When Ta substituting for Ti (11-fold site) in trigonal Ti2As (#157) (1 of 18 replaced) is calculated with HSE06, the DOS within ~0.4 eV of EF is 0.620 states/eV per atom.

We ran HSE06 on a neutral vacancy on the Ni sublattice (13-fold site) in hexagonal Zn2Ni6Ge (#189) (simulation box of 27 atoms) and found that its DOS within ~0.4 eV of EF is 0.439 states/eV per atom.

We ran MS0 on monoclinic Y4SbBi3 (#13) (remark: doubtful) and found that its DOS within ~0.4 eV of EF is 0.134 states/eV per atom.

We ran r2SCAN+SOC on Sb substituting for Bi in cubic Bi4InBa (#216) (Sb doping level: 25%) (remark: doubtful: the cells may differ in a second way, such as a distortion that only some of them made, so their differences needn't come from the stated change) and found that its DOS within ~0.4 eV of EF is 0.428 states/eV per atom.

When orthorhombic Mo3Nb2Si10 (#69) is calculated with HISS, the DOS within ~0.4 eV of EF is 0.186 states/eV per atom.

When Be substituting for Ru in tetragonal RuSrO3 (#140) (1 of 8 replaced) is calculated with PBEsol, the DOS within ~0.4 eV of EF is 0.526 states/eV per atom, the spin polarisation near the Fermi level is -0.34 %, the total spin magnetic moment of the cell is 9.729 Bohr magnetons and the maximum local spin moment is 1.069 Bohr magnetons.

We ran SOGGA on a neutral vacancy on the Co sublattice (site 1 of 3) in hexagonal Co7V (#187) (simulation box of 24 atoms) (remark: doubtful) and found that its DOS within ~0.4 eV of EF is 1.131 states/eV per atom, its spin polarisation near the Fermi level is -46.61 %, its total spin magnetic moment of the cell is 23 Bohr magnetons and its maximum local spin moment is 1.582 Bohr magnetons.

When As substituting for Ge (site 2 of 3) in tetragonal Pt3ZrCa2Ge4 (#115) (As doping level: 25%) is calculated with HSE06, the DOS within ~0.4 eV of EF is 0.331 states/eV per atom.

We ran SOGGA11 on orthorhombic Al3NiCo4 (#65) and found that its DOS within ~0.4 eV of EF is 0.851 states/eV per atom, its spin polarisation near the Fermi level is -14.92 % and its maximum local spin moment is 0.357 Bohr magnetons.

We ran PBEsol on Pb substituting for Ga in Mn2Fe4Ga2C (P4/mmm) (25% Pb) and found that its DOS within ~0.4 eV of EF is 0.772 states/eV per atom, its spin polarisation near the Fermi level is -37.85 %, its total spin magnetic moment of the cell is 23.28 Bohr magnetons and its maximum local spin moment is 2.299 Bohr magnetons.

When neutral interstitial B in laitakarite (Bi4Se2S) (simulation box of 28 atoms) is calculated with rVV10, the DOS within ~0.4 eV of EF is 0.311 states/eV per atom.

We ran LDA on rhombohedral Hf2GeSb (#160) and found that its DOS within ~0.4 eV of EF is 0.524 states/eV per atom.

When Pd substituting for Pt in monoclinic PtBaP2 (#10) (1 of 8 replaced) is calculated with PBEsol, the DOS within ~0.4 eV of EF is 0.140 states/eV per atom.

We ran HSE06 on Nb5Cu4Si4 (I4/m) and found that its DOS within ~0.4 eV of EF is 0.249 states/eV per atom.

We ran r²SCAN on Ti5SiCN3 (Imm2) and found that its DOS within ~0.4 eV of EF is 0.423 states/eV per atom and its highest Γ-point phonon frequency of the simulation cell is 644.0 1/cm.

We ran AM05 on the neutral Ag self-interstitial in tetragonal Zn3AgAu12 (#123) (simulation box of 32 atoms) and found that its DOS within ~0.4 eV of EF is 0.259 states/eV per atom.

When trigonal TiZrHf4N6 (#143) is calculated with HSE06, the DOS within ~0.4 eV of EF is 0.218 states/eV per atom.

When neutral antisite Si on the Al sublattice (4-fold site) in orthorhombic Al3Pt4Sr2Si (#21) (simulation box of 30 atoms) is calculated with HSE06, the DOS within ~0.4 eV of EF is 0.406 states/eV per atom.

We ran PBEsol on Al substituting for Ge in rhombohedral Au7K4Ge2 (#166) (1 of 4 replaced) and found that its DOS within ~0.4 eV of EF is 0.246 states/eV per atom.

When Al substituting for In (site 1 of 3) in orthorhombic In3NAsSb (#44) (1 of 15 replaced) is calculated with PBEsol (remark: doubtful: it relaxed to a cell whose proportions differ from the given one's by over 8%), the DOS within ~0.4 eV of EF is 0.235 states/eV per atom.

We ran HSE12s on L12 Pd3Fe and found that its DOS within ~0.4 eV of EF is 0.395 states/eV per atom, its spin polarisation near the Fermi level is -32.37 % and its maximum local spin moment is 4.021 Bohr magnetons. Measurements on Pd3Fe (Pm-3m) find an ordered moment of 2.73 μB (ordered AuCu3 type, for Fe).

When neutral antisite Rh on the Hf sublattice in hexagonal Al3Rh2Hf3 (#189) (simulation box of 24 atoms) is calculated with HSE06, the DOS within ~0.4 eV of EF is 0.403 states/eV per atom.

When Hf substituting for Ba in monoclinic LaBaSi2 (#11) (1 of 8 replaced) is calculated with r²SCAN, the DOS within ~0.4 eV of EF is 0.633 states/eV per atom.

When monoclinic Sc3PTe (#11) is calculated with HISS, the DOS within ~0.4 eV of EF is 0.513 states/eV per atom.